Rb$_{2}$NaAsF$_{6}$ (Fm-3m, cubic), Na$_{\mathrm{Rb}}$[0], cell size N$_{atoms}$ = 40
functional: DFT-HSE06
calculated largest gap near E$_{F}$: 6.128 eV
calculated energy of the lowest unoccupied state relative to the highest occupied state: 6.128 eV

MgZnO$_{2}$ (I-42d, tetragonal), +0.75% biaxial strain in the (001) plane
functional: r2SCANh
calculated largest gap near E$_{F}$: 3.392 eV
calculated energy of the lowest unoccupied state relative to the highest occupied state: 3.392 eV
observed: MgZnO2 (alloy, P63mc): band gap = 4.5 eV (film)

Mg$_{3}$Cd$_{3}$S$_{4}$Te$_{2}$ (Cm, monoclinic), V$_{\mathrm{S}}$[0] (site 3 of 4), cell size N$_{atoms}$ = 36
functional: DFT-PBEsol
calculated largest gap near E$_{F}$: 0.974 eV
calculated energy of the lowest unoccupied state relative to the highest occupied state: 0.974 eV

Be$_{3}$HgZn$_{2}$Te$_{6}$ (P3m1, trigonal), V$_{\mathrm{Te}}$[0] (next to 3 Be and 1 Zn), cell size N$_{atoms}$ = 36
functional: DFT-r2SCAN
calculated largest gap near E$_{F}$: 0.833 eV
calculated energy of the lowest unoccupied state relative to the highest occupied state: 0.833 eV